Simulation summary

Ag2PbSe2 in P-3m1 | DFT-LDA (remark: doubtful: the gap is so narrow that the bands may be crossed or inverted) | calculated minimum direct energy gap: 0.286 eV
ordered CdS0.75Te0.125Se0.125 in Pm | PBEsol+D3(BJ) (remark: doubtful: it includes the strain energy of another functional's geometry) | formation energy: -0.57 eV/atom
CuMg3S3Se in Cm, in the unit cell of Mg3CdS3Se | GGA-PBEsol | lowest optical phonon frequency at Γ (imaginary shown as negative): 69.88 cm-1
V2MoCr in Fm-3m | r²SCAN | volume: 13.3 Å3/atom
Ba2OP2Sc2 in I4/mmm | GGA-PBEsol | average DOS within approximately ±0.2 eV of the Fermi level: 0.663 states/eV per atom | G_VRH: 21.32 GPa | Hill-averaged Young's modulus: 52.07 GPa | C11: 133.8 GPa | C12: 30.88 GPa | C13: 12.28 GPa
InPd5 in R32 | HSE | formation energy: -0.44 eV/atom
NaOTl in R-3m | MACE-MPA-0+D3(BJ) (machine-learned potential) | formation energy: -1.07 eV/atom
CaIrO3-type magnesium metagermanate | r²SCAN | lowest optical phonon frequency at Γ (imaginary shown as negative): 128.0 cm-1 | average high-frequency dielectric constant: 3.648 | directionally averaged long-wavelength refractive index: 1.910; vs expt.: MgGeO3 (phase not stated): refractive index 1.759 (at 589 nm, greatest principal value)
NiSiGe in Pmn21 | GGA-PBEsol | average DOS within approximately ±0.2 eV of the Fermi level: 0.345 states/eV per atom | G_VRH: 64.06 GPa | Hill-averaged Young's modulus: 166.2 GPa | Poisson's ratio (Voigt–Reuss–Hill average): 0.297 | polycrystalline longitudinal sound velocity: 5.973 km s⁻¹ | aggregate shear-wave velocity VS: 3.208 km s⁻¹
HgZn2In2O6 in R3m | MACE-MPA-0 (machine-learned potential) | volume: 14.2 Å3/atom
2H-germanium, ε_[1-100] = -3%, uniaxial | r²SCAN | lattice parameter a: 3.913 angstrom | cell length c: 6.616 angstrom | D_calc: 5.396 g/cm3 | average nearest-neighbor distance ⟨dNN⟩: 2.416 angstrom | shortest center-to-vertex distance in the Ge coordination polyhedron: 2.416 angstrom | longest Ge–X distance (X = first-shell neighbor): 2.463 angstrom; vs expt.: Ge (P63/mmc): a = 3.986, c = 6.577 Å (nanostructure, synchrotron X-ray diffraction); unstrained Ge (diamond cubic, Fd-3m): density 5.36 g/cm³
HIK2Se in P21/m | DD-RSH-CAM | calculated bandgap energy: 5.75 eV
Ge2W in I4/mmm | GGA-PBEsol | average DOS within approximately ±0.2 eV of the Fermi level: 0.282 states/eV per atom | mean Fermi velocity ⟨vF⟩: 4.664 10⁵ m/s | orientationally averaged unscreened plasma frequency: 3.377 eV | Drude ħω_p (ab-plane component): 2.908 eV | Drude ħω_p (c-axis component): 4.161 eV | directionally averaged resistivity–mean free path product: 21.55 10⁻¹⁶ Ω m²
AlRh2Zn in Fm-3m, uniaxially strained by +2% along [001], zero transverse strain | MACE-MPA-0 (machine-learned potential) | E_strain: 4.506 meV atom⁻¹ | longitudinal stress in uniaxial tension (+) or compression (−): 5.099 GPa
AlAs3Ga2 in P3m1, in the unit cell of Ga2AlP3 | r²SCAN0 | calculated minimum direct energy gap: 3.441 eV
Pd3Se2 in R32 | GGA-PBEsol | lowest optical phonon frequency at Γ (imaginary shown as negative): 120.9 cm-1 | phonon-limited basal-plane resistivity at 300 K: 22.89 uOhm cm | ρc (phonon-limited, 300 K): 22.34 uOhm cm | λep: 0.221 | electron MFP at 300 K: 10.26 nm